HSE run on Ca5SrSe6 [C2/m] finished: theoretical least direct gap = 3.67 eV, theoretical band gap with spin-orbit coupling = 2.83 eV, theoretical least direct gap with spin-orbit coupling = 3.58 eV
r²SCAN run on Al3Ag5Mg2 [C2/m] finished: colour CIELAB (L*) = 87, colour CIELAB (a*) = 0.00, colour CIELAB (b*) = -1, colour CIELAB (C*) = 1
r²SCAN run on Ca2Pt3Al4Ge [P-4m2] finished: field gradient Vzz (Ca) = 1.58 ×10²¹ V/m², field gradient's asymmetry (Ca) = 0.54, quadrupole coupling size (Ca) = 1.56 MHz, highest NQR line (Ca) = 0.324 MHz, field gradient Vzz (Ge) = -12.6 ×10²¹ V/m², field gradient's asymmetry (Ge) = 0.00
r²SCAN run on delafossite AgYbO2 finished: electron mass (in the ab plane) = 9.4 m_e
r²SCAN run on Ti4NiAg [P4/mmm] finished: states at the Fermi level per eV per atom of its element (Ti 3d) = 0.66, states at the Fermi level per eV per atom of its element (Ni 3d) = 0.49, states at the Fermi level per eV per atom of its element (Ag 4d) = 0.055
r²SCAN+rVV10 run on neptunium tribromide [Cmcm] finished: mean Bader charge (Np) = 1.97 e, mean Bader charge (Br) = -0.66 e
r²SCAN+rVV10 run on MgTmNaCl6 [P-31c] finished: nearest neighbours (Mg–Cl) = 2.50 Å, nearest neighbours (Tm–Cl) = 2.59 Å, nearest neighbours (Na–Cl) = 2.80 Å
r²SCAN run on PtLaF7 [P2_1/c] finished: hole mass (normal to the bc plane) = 6.2 m_e, hole mass (along b) = 11 m_e, hole mass (along c) = 13 m_e
r²SCAN run on Au2SrGe2 [P4/nmm] finished: absorption of a small sphere in water (400 to 700 nm) = 23 μm²/μm³, absorption of a small sphere in water (700 to 1350 nm) = 6.2 μm²/μm³
r²SCAN run on AgScMo2O8 [P-3m1] finished: nearest neighbours (Mo–O) = 1.71 Å, nearest neighbours (Sc–O) = 2.09 Å, nearest neighbours (Ag–O) = 2.54 Å
r²SCAN run on B-type europium(III) oxide finished: shear modulus = 53.6 GPa, Young's modulus = 140 GPa, Poisson ratio = 0.31, density = 7.99 g/cm³, hydrostatic bulk modulus = 115 GPa, universal anisotropy index = 1.3 [measured: shear modulus 58.4 GPa (polycrystal, sonic resonance), Young's modulus 147.7 GPa (polycrystal, sonic resonance), Poisson's ratio 0.26 (polycrystal, 94% dense, sonic resonance), density 7.951 g/cm³ (B-type, monoclinic, theoretical (fully dense)), bulk modulus 159 GPa (give or take 9, by x-ray diffraction under pressure)]
r²SCAN run on Zn3TiHf2 [P4/mmm] finished: resistivity times mean free path along worst axis = 41.7 ×10⁻¹⁶ Ω m²
r²SCAN run on Co5Nb3B2 [P4/mbm] finished: volume = 11.6 Å³/atom
r²SCAN run on CaLaPt2Ga2 [P-3m1] finished: absorption of a small sphere in water (400 to 700 nm) = 26 μm²/μm³, absorption of a small sphere in water (700 to 1350 nm) = 6.7 μm²/μm³
r²SCAN run on BaCaMgGa [F-43m] finished: plasma frequency = 3.92 eV, rms Fermi velocity = 4.81 ×10⁵ m/s, resistivity times mean free path = 16.8 ×10⁻¹⁶ Ω m²
r²SCAN+U run on MoPaCr2O8 [C2] finished: electron density of states mass = 1.2 m_e, effective density of conduction states at 300 K = 3.3e+19 per cm³, distance to the next conduction band of its spin = 0.93 eV, distance to the conduction bottom of the other spin = 0.85 eV, hole mass = 2.7 m_e, hole density of states mass = 2.7 m_e